Computed values

ordered GaTe<sub>0.5</sub>Se<sub>0.25</sub>S<sub>0.25</sub> (P3m1) by PET-OMat-S+D3(BJ) (machine-learned potential) (remark: without LO-TO splitting) → top zone-centre optical mode 297 1/cm
ordered Mo<sub>0.875</sub>W<sub>0.125</sub> (Im-3m) by DFT (PBE) → V/N 16 Å^3/atom
InAlP2 (P-4m2) by GW (G0W0@PBEsol) → calculated band gap 2.2 eV; vs lab value: In0.5Al0.5P (zincblende random alloy, F-43m): smallest direct gap = 2.6 eV (film, low-temperature optical absorption)
HgCdSTe (P3m1), +1.5% uniaxial strain along [11-20], other dimensions held by DFT (PBEsol) → frequency of the lowest Γ-point optical mode (negative values denote imaginary frequencies) 25.89 1/cm
Ag<sub>5</sub>Pb<sub>2</sub>O<sub>6</sub> (P-31m), sheared by +4.5% between the [0001] and [11-20] axes by PET-OMat-S (machine-learned potential) → strain energy 0.970 meV atom⁻¹, τ 0.429 GPa
2H-WTe2 (P63/mmc), +1.5% biaxial strain in the (0001) plane by PBE0@PBE → calculated band gap 1.8 eV; vs lab value: WTe2 (1T', 6-layer polytype): band gap = 0.06 eV (quantum spin Hall monolayer on bilayer graphene/6H-SiC, ARPES)
KBe<sub>2</sub>BO<sub>3</sub>F<sub>2</sub> (R32), at 5 GPa by DFT (PBEsol) → hole eff. mass (directional harmonic avg.) 2.930 m0
Co (Im-3m) by DFT (LDA) (remark: doubtful: the cell is unstable against strain in DFT) → second-order elastic constant C<sub>11</sub> 209.9 GPa, second-order elastic constant C<sub>12</sub> 289.9 GPa, second-order elastic constant C<sub>44</sub> 166.4 GPa